First-principles data

When InP (F-43m) is measured, the volume is 25.41 Å³/atom (diffraction). According to RPBE+D3, InP (R-3m) has an average volume per atom of 26.2 Å^3/atom.

According to DFT-LDA, MoSeTe (P3m1) has a computed E_g of 0.24 eV.

At the rigid-ion Morse (force field) level, Zn3Mg2O5 (R-3m) (uniaxial strain ε = +2% along [11-20]) shows a strain energy of 3.016 meV/atom and a tension-positive uniaxial stress of 5.149 GPa.

At the PET-OMat-S (machine-learned potential) level, Ba2FeTaO6 (P4/mmm) shows an average volume per atom of 13.9 Å^3/atom.

At the r²SCAN level, Au shows an electronic DOS in a window of about ±0.2 eV centered on the Fermi energy of 0.269 states/eV per atom and an average v_F of 14.18 10⁵ m/s.

At the PET-OMat-S (machine-learned potential) level, Ca2Hg2CTe (P-6) shows a formation energy from the elements of 0.01 eV per atom.

According to r²SCAN, CrThSe3 (Cmcm) has a computed E_g of 0.00 eV.

At the r²SCAN level, CrRu2Sr3O9 (Cmcm) shows a net magnetic moment μ of 0.00 μB per atom.

At the HSE level, PbGe2Se3 (P-3m1) (in the unit cell of PbSn2Se3) shows a computed E_g of 0.86 eV.

At the DFT-LDA level, WS2 (Pa-3) shows an electronic DOS in a window of about ±0.4 eV centered on the Fermi energy of 0.978 states/eV per atom and an energy relative to the R3m phase of 648.0 meV/atom.

At the GGA-PBE level, InGa2AlSb4 (Cm) (remark: doubtful: it includes the strain energy of another functional's geometry) shows a formation energy from the elements of -0.11 eV per atom.

At the rev-vdW-DF2 level, ReWTe4 (P-6m2) (under 1.5 GPa) shows an a-axis lattice constant of 3.562 Å, a lattice parameter c of 13.49 Å, a density ρ of 9.864 g/cm³, a mean distance to the closest neighbouring atom of 2.713 Å, a shortest bond length from W to its first coordination sphere of 2.738 Å and a maximum first-shell bond length around tungsten of 2.738 Å.